At the r²SCAN+U level, CuNiO(SO₄) in C2/m, no. 12 shows a largest atomic magnetic moment of 1.66 μ_B, a saturation magnetisation μ_0M_s of 0.00 T and a min(E_non-FM) − EFM of -9 meV per magnetic atom. At the DFT-r2SCAN level, Ba₁₅Ni₂P₂ in Immm, no. 71 shows an atomic volume of 55.0 Å3/atom. At the r²SCAN+rVV10 level, tetragonal Rb2TeI6 in P4/mnc shows a ρ of 4.59 g cm⁻³, an energy relative to competing phases of -54 meV/atom and a cohesive energy of 2.32 eV/atom. According to r²SCAN+rVV10, MgSiTe₃ in Pcca, no. 54 has an atomic volume of 34.0 Å3/atom. According to r²SCAN+rVV10, RbGaSn₂S₆ in P1, no. 1 has a ρ of 3.68 g cm⁻³, an energy relative to competing phases of 24 meV/atom and a cohesive energy of 3.72 eV/atom. At the DFT-r2SCAN level, MnFeO₂(OH)₂ in P2₁, no. 4 shows a transport spin polarization for the optimal current direction of 0.0 %, a largest altermagnetic band splitting of 0.00 eV, a mean altermagnetic band splitting of 0.000 eV and an energy of the lowest non-altermagnetic order relative to the lowest altermagnetic order of -20.3 meV per magnetic atom. According to DFT-r2SCAN, Na2Fe3Ni9As7 in P-6 has a ρ of 7.32 g cm⁻³, an energy relative to competing phases of 61 meV/atom, a cohesive energy of 3.98 eV/atom and a DOS at the Fermi level of 0.54 per eV per atom. According to DFT-PBE, HfGeTe in P4/nmm, no. 129 has a formation energy of -0.66 eV/atom. According to DFT-r2SCAN, SrLu2TiO6 in P21 has an atomic volume of 12.5 Å3/atom. According to DFT-r2SCAN, Mg₃Zr₂Cl₂F₁₂ in C2/m, no. 12 has an atomic volume of 17.1 Å3/atom. At the DFT-HSE06 level, monoclinic CsSnCl₃ in P2₁/c, no. 14 shows a calculated smallest direct gap of 3.61 eV. In the lab, CsSnCl3 (P21/c) shows an optical gap of 3.33 eV (at room temperature, by UV-visible absorption spectroscopy, on a powder). At the r²SCAN+U level, Rb₂CoO₃ in C2/m, no. 12 shows an atomic volume of 19.1 Å3/atom.